| Crystal | Space group | System | Theory | Remark | Maximum local spin moment [μ_B] | experiment |
|---|---|---|---|---|---|---|
| tetragonal Fe$_{2}$IrPd | P4/mmm | - | r2SCAN | - | 3.256 | - |
| orthorhombic Sr$_{4}$Co$_{6}$SeO$_{16}$ | Fmm2 | - | PBE+U | - | 2.950 | - |
| orthorhombic NaLiFe$_{2}$F$_{6}$ | Amm2 | spin-polarized, FM | vdW-DF-cx | - | 3.657 | - |
| Ta2Ni3Ge | P63/mmc | - | PBE | - | 0.000 | - |
| Ge2V2Te5 | P-3m1 | - | HSE06 | - | 2.125 | - |
| CoCl$_{2}$ | - | atomically thin sheet, uniaxial strain of +1.5% parallel to the shortest primitive vector | HSE03 | - | 2.651 | - |
| B2 MnPt | Pm-3m | - | r²SCAN+rVV10 | not the ground state | 4.102 | MnPt (P4/mmm): ordered moment = 4.3 μB (powder, for Mn, 295 K, neutron diffraction) |
| orthorhombic Mn$_{2}$BiAsO$_{6}$ | Cmc2$_{1}$ | - | PBE+U | - | 4.620 | - |
| tetragonal EuPbTi$_{2}$O$_{6}$ | I$\bar{4}$2m | - | HSE06 | - | 6.691 | - |
| monoclinic CuFeTa$_{2}$O$_{7}$ | C2 | keeping the CuFeV$_{2}$O$_{7}$ lattice | PBEsol | - | 3.534 | - |
| O3-NaCrO$_{2}$ | R$\bar{3}$m | - | LDA (VWN) | - | 2.614 | - |
| orthorhombic NaCoF$_{4}$ | Pbcn | - | PBE+U | - | 3.240 | - |
| H$_{2}$FeO$_{2}$ | - | atomically thin sheet, both in-plane lattice constants changed by +1% | r2SCAN | - | 3.679 | - |
| rhombohedral BiMn$_{2}$SbO$_{6}$ | R3 | - | PBE | - | 3.757 | - |
| monoclinic Pd$_{2}$MnNiO$_{4}$ | C2/m | - | HSE06 | - | 2.844 | - |
| La2FeAlO6 | C2/m | - | PBEsol | - | 3.957 | - |
| NiCdTi2O6 | R3 | - | PBEsol | - | 1.514 | - |
| MgCoTi2O6 | R3 | +1.2% uniaxial strain along [1-100] | LDA+U | - | 2.688 | - |
| Na2MnF4 | I4/mmm | - | PBE | - | 4.374 | - |
| Rb2MnC2O6 | Fdd2 | - | PBE+U | - | 4.620 | - |
| rhombohedral CoSnS$_{3}$ | R3c | spin-polarized, FM | HSE06 | - | 1.277 | - |
| Rb3KMn2F12 | P-4m2 | - | PBE+U | - | 2.970 | - |
| cubic CaLaNi$_{2}$O$_{6}$ | Fm$\bar{3}$m | - | PBE+U | - | 1.234 | - |
| orthorhombic LiSr$_{2}$Mn$_{3}$O$_{6}$ | Fmmm | - | PBE+U | - | 3.360 | - |